DFT results

Calculations on Al2 Ga1 Sb3 (No. 119) (-0.5% uniaxial strain parallel to [001]) with MACE-MPA-0 (machine-learned potential) yield a V/N of 29.8 Å^3/atom.
When unstrained Co2SiO4 (Pnma) is measured, the volume is 10.62 Å³/atom (diffraction). Calculations on γ-Co₂SiO₄ (+0.8% isotropic strain within the (110) plane) with PET-OMat-S (machine-learned potential) yield a V/N of 9.9 Å^3/atom.
Calculations on Ta3WS8 (Imm2) (+1.2% biaxial strain in the (010) plane) with DFT (LDA) yield a V/N of 17.6 Å^3/atom.
In experiments on SiO2 (P3221), the volume is 12.54 Å³/atom (diffraction). Calculations on SiO2 (Pna21) with SevenNet-0 (machine-learned potential) yield a V/N of 15.6 Å^3/atom.
With vdW-DF, we obtain for As3 C1 Mo2 Nb2 (No. 156) a V/N of 16.1 Å^3/atom.
With DFT-PBE, we obtain for Ga3PSb2 (I-4m2) a V/N of 26.7 Å^3/atom.
With DFT-PBE, we obtain for Ge2 N4 Si1 (No. 122) (-2% isotropic strain within the (001) plane) a V/N of 10.9 Å^3/atom.
Calculations on La2NiZnS6 (R-3) with PET-OMAD-S (machine-learned potential) yield a V/N of 19.1 Å^3/atom.
Calculations on Fe3 Li3 Nb1 O8 (No. 166) (-1.5% uniaxial strain parallel to [0001]) with DFT-PBE yield a V/N of 10.3 Å^3/atom.
Calculations on Cu12 Eu2 Ga2 Zn3 (No. 166) with PBE+U yield a V/N of 15.3 Å^3/atom.
With MACE-MPA-0 (machine-learned potential), we obtain for Ir1 O4 Ru1 (No. 14) (-4.5% isotropic strain within the (001) plane) a V/N of 9.6 Å^3/atom.
Calculations on MgSnO2 (P4mm) with PBE+D3(BJ) (remark: doubtful) yield a V/N of 17.1 Å^3/atom.